Simulation summary

formula & symmetry & case & experiment & method & remark & calculated band gap [eV] \\
\hline
HfTaB2 & Amm2 & - & - & MS-B86bl & - & 0.00 \\
RbFeO6Cl & P312, No. 149 & - & - & HSE06 hybrid DFT & - & 3.12 \\
ordered Sn0.125Si0.875 & Cm, No. 8 & +1.6% biaxial strain in the (001) plane & - & vdW-DF-cx & - & 0.23 \\
W4AlC & I422 & - & - & MS2 & - & 0.00 \\
ordered GaSb0.2As0.8 & I-4, No. 82 & - & - & r2SCAN+SOC & - & 0.66 \\
La2CF2 & P-3m1, No. 164 & - & - & PBEsol+SOC & - & 0.70 \\
ordered Mg0.8Zn0.2O & I4/m, No. 87 & +1.5% biaxial strain in the (100) plane & - & DD-PBE0 & - & 6.09 \\
KN3 & R-3m & - & - & HSE06 hybrid DFT & - & 5.46 \\
MnSeF & P3m1, No. 156 & +2.25% shear strain between [11-20] and [1-100] & - & r2SCAN+rVV10 & - & 0.00 \\
CsCl-type CsI & - & at 1 GPa & CsI (B2 (CsCl type), Pm-3m): band gap = 6.4 eV (at zero pressure) & WC & doubtful: the result may owe much to the strain of another method's geometry & 3.85 \\
ordered Ba0.5Sr1.5MgAs2 & Cm, No. 8 & on the lattice of BaSr3Mg2P4 & - & GW (G0W0@r2SCAN) & - & 1.86 \\
half-Heusler NbIrGe & F-43m & -3% uniaxial strain along [111] & - & HSE06 hybrid DFT & - & 1.24 \\
Na3TeF & Pm-3m, No. 221 & -0.8% biaxial strain in the (001) plane & - & HSE12+SOC & - & 3.46 \\
ordered Rb0.5Na0.5Mg0.5Zn0.5As & Pmm2, No. 25 & - & - & HSE06 hybrid DFT & - & 0.95 \\
Rh5Cu & P4/mmm, No. 123 & at 16 GPa & - & HISS & - & 0.00 \\
ordered RbCl0.25Br0.75 & Pm-3m, No. 221 & - & - & DD-RSH-CAM & - & 7.88 \\
Ti3ZnGa3Ge2 & P-62m & on the lattice of Sc3ZnGa3Ge2 & - & HSE06 hybrid DFT & - & 0.00 \\
Sc4InB2S & P-6m2, No. 187 & - & - & DFT-LDA & - & 0.00 \\
Cu2HfSTe2 & C2/m, No. 12 & - & - & HSE06 hybrid DFT & - & 1.02 \\
AgNbMoAl & P4mm, No. 99 & - & - & HSE06 hybrid DFT & - & 0.00 \\
CuZn2Ge & P63/mmc & - & - & DFT-LDA & - & 0.00 \\
MgZn2O3 & I-4m2 & -2% biaxial strain in the (001) plane & MgZn2O3 (alloy, P63mc): band gap = 3.99 eV (film, optical transmission) & RS-DDH & - & 3.80 \\
xenotime YPO4 & - & - & optical gap = 8.55 eV (powder, 7 K, exciton peak in VUV luminescence excitation spectrum) & HSE06 hybrid DFT & - & 7.85 \\
ordered Hf0.5Ti0.5SiS4 & I-4m2, No. 119 & - & - & HSE06 hybrid DFT & - & 1.81 \\
Ga2AlN2P & P3m1, No. 156 & +2% biaxial strain in the (11-20) plane & - & HSE06 hybrid DFT & - & 0.00 \\
ZnFeP2O7 & P1, No. 1 & - & - & r2SCANh & - & 2.98 \\
NiCN2 & Cmcm, No. 63 & - & - & r2SCAN-L & - & 1.05 \\
MoTaNbC3 & P-3m1, No. 164 & - & - & DFT (PBEsol) & - & 0.00 \\
Ag2GeTe3 & Cmc2_1, No. 36 & - & Ag2GeTe3 (phase not stated): band gap = 0.25 eV (thermal gap, transport) & r2SCANh & - & 0.71 \\
Hf2O & Pnnm & - & - & HSE12s & - & 0.00 \\
InMnSn & P4/nmm, No. 129 & - & - & rev-vdW-DF2 & - & 0.00 \\
alpha-Bi2SeO5 & - & - & - & HSE06+D3(BJ) & - & 4.11 \\